{"formula": "V2MoO8", "sg": "Cmm2", "case": "-0.75% uniaxial strain along [100]", "xc": "evGW0@PBEsol", "calculated band gap [eV]": 2.49}
{"formula": "Sc4In3N7", "sg": "I4/mmm", "case": "under biaxial strain of +1% in the (001) plane, other dimensions fixed", "xc": "rSCAN", "calculated band gap [eV]": 0.91}
{"formula": "CuIr7", "sg": "Fm-3m", "case": "-3% biaxial strain in the (001) plane", "xc": "HSE06", "calculated band gap [eV]": 0.00}
{"formula": "bismuth oxide iodide (BiOI)", "case": "2D form", "xc": "HSE06@PBE", "calculated band gap [eV]": 2.30}
{"formula": "Sn6CuTe2", "sg": "P-62m", "xc": "SG4", "calculated band gap [eV]": 0.00}
{"formula": "dizirconium silicide (Zr2Si)", "sg": "I4/mcm", "measured": "band gap 0 eV (tetragonal, metallic, no gap)", "xc": "optB88-vdW", "calculated band gap [eV]": 0.00}
{"formula": "C16H22O8", "sg": "P-1", "xc": "HSE06+D3(BJ)", "calculated band gap [eV]": 3.97}
{"formula": "NiTeMoO6", "sg": "P21212", "xc": "GW (G₀W₀@r²SCAN)", "remark": "not the ground state", "calculated band gap [eV]": 3.90}
{"formula": "Co3CuTi2", "sg": "P3m1", "case": "at a pressure of 4.5 GPa", "xc": "r2SCAN", "calculated band gap [eV]": 0.00}
{"formula": "C7H8O2Te", "sg": "P-1", "case": "at a pressure of 1 GPa", "xc": "HISS+SOC", "calculated band gap [eV]": 2.90}
{"formula": "vacancy-ordered double perovskite cesium hexabromotellurate", "sg": "Fm-3m", "case": "uniaxially strained by +0.75% along [001]", "measured": "unstrained Cs2TeBr6 (Fm-3m): optical gap 2.2 eV (optical)", "xc": "GLLB-SC", "calculated band gap [eV]": 3.52}
{"formula": "Y2Ni8SiGe", "sg": "Immm", "xc": "PBEsol", "calculated band gap [eV]": 0.00}